[rVV10] Cr3B4 in Immm: magnetic moment per atom = 0.0 μ_B/atom
[BLYP] δ-AuSn: V/N = 26 A^3/atom; vs experimental value: volume 22.35 Å³/atom (diffraction)
[r2SCAN+D3] zinc oxide (ZnO): speed of sound for longitudinal waves = 6.00 km/s, shear wave velocity = 2.66 km/s, Debye temperature = 393 K; vs experimental value: longitudinal speed of sound 6.4 km/s (zincite), transverse speed of sound 2945 m/s (wurtzite), Debye temperature 416 K (wurtzite, extrapolated to 0 K)
[rVV10] C15 LaPt2 in Fd-3m: V/N = 21 A^3/atom; vs experimental value: volume 19.63 Å³/atom (diffraction)
[G0W0@HSE06] BaPd(IO3)4 in P1, structure from r2SCAN relaxation: calculated band gap = 4.9 eV; vs experimental value: band gap 1.97 eV (UV-vis diffuse reflectance)
[SCAN] chromium(III) oxychloride (CrOCl) in Pmmn: isotropic shear modulus = 31.0 GPa, E_iso = 73.5 GPa, polycrystalline Poisson's ratio ν = 0.185, C11 = 189 GPa, C12 = 33.9 GPa, C13 = 7.9 GPa
[GGA-PBE] SrFe2As2 in I4/mmm (remark: without LO-TO splitting): highest phonon wavenumber at q = 0 (without LO–TO splitting) = 278 1/cm; vs experimental value: highest zone-centre phonon 264 cm⁻¹ (tetragonal ThCr2Si2 type, 300 K, polarized Raman scattering)
[r2SCAN, Reuss's bound at 300 K] rock-salt AgBr in Fm-3m: incompressibility = 40 GPa; vs experimental value: bulk modulus 40.6 GPa (rock salt, single crystal, from stiffness constants)
[r2SCAN+D3] CaB3O3(OH)5·4H2O in P21/c: V/N = 8 A^3/atom
[r2SCAN+rVV10, corrected for spin-orbit coupling] Pb4V2O4(Se2O5)(SeO3)4 in Fdd2: calculated band gap = 2.4 eV
[vdW-DF2] LuNi2B2C in I4/mmm: C33 = 272 GPa, C44 = 48.2 GPa, C66 = 112 GPa; vs experimental value: C33 306.8 GPa (77 K, ultrasonic phase method), C44 59.7 GPa (77 K, ultrasonic phase method), C66 157.1 GPa (77 K, ultrasonic phase method)
[vdW-DF-cx] Ca3Cr2Si3O12 in Ia-3d: formation energy per atom = -2.9 eV/atom; vs experimental value: formation enthalpy -6034.6 kJ/mol (uvarovite, 298 K)